Computed values

When V3Ga (Pm-3n) is measured, the band gap is 0 eV (β, Cr3Si type, a metal, no gap).
Task: estimate the HISS result for A15 vanadium-gallium [Pm3̄n, No. 223].
Answer: theoretical energy gap 0.00 eV

Q: What does mTASK give for HgLiAgSiS₄ [I4̄, No. 82]?
A: The theoretical energy gap is 2.11 eV.

When CsInSe2 (phase not stated) is measured, the band gap is 2.81 eV.
Task: estimate the DFT-HSE06 result for CsInSe2 [C2/c] (remark: doubtful: it relaxed to a cell whose proportions differ from the given one's by over 8%).
Answer: theoretical energy gap 3.02 eV

Task: estimate the GW (G0W0 from r2SCAN) result for SrCu2SiSSe3 [P1].
Answer: theoretical energy gap 2.02 eV

Task: estimate the MS-B86bl result for MoSi2-type PdTi₂ [I4/mmm, No. 139].
Answer: theoretical energy gap 0.00 eV

Task: estimate the HSE03 result for TaLuSe₄ [P2/c, No. 13].
Answer: theoretical energy gap 1.00 eV

Task: estimate the DFT-HSE06 result for Be₄Si₃CN₈ [C2, No. 5] (-1.2% uniaxial strain along [001]).
Answer: theoretical energy gap 4.93 eV

In the lab, unstrained ZrSSe (alloy, P-3m1) shows a band gap of 1.32 eV (optical absorption).
Q: What does HSE06+D3 give for ZrSSe [P21/m] (+1.5% biaxial strain in the (100) plane)?
A: The theoretical energy gap is 1.46 eV.

Task: estimate the vdW-DF-C09 result for Ga₄ZnP₄S [R3m, No. 160].
Answer: theoretical energy gap 1.48 eV

Q: What does TM give for WTa₃Si₂ [Fmm2, No. 42]?
A: The theoretical energy gap is 0.00 eV.

Q: What does DFT-HSE06 give for IrCo₅Sc₂B₄ [Cmmm, No. 65]?
A: The theoretical energy gap is 0.00 eV.

Task: estimate the DFT-HSE06 result for Hg₂MgTe₃ [Imm2, No. 44] (at 6 GPa).
Answer: theoretical energy gap 1.36 eV

Q: What does HSEsol give for YScCu [I4mm]?
A: The theoretical energy gap is 0.00 eV.

Q: What does HISS give for SnGeAs2 [Cm]?
A: The theoretical energy gap is 0.93 eV.

Q: What does MS2 give for ZnHgTe₂ [P4̄m2, No. 115] (+3% biaxial strain in the (001) plane)?
A: The theoretical energy gap is 0.24 eV.

Q: What does DFT-HSE06 give for MgCd4SeTe4 [Imm2]?
A: The theoretical energy gap is 1.65 eV.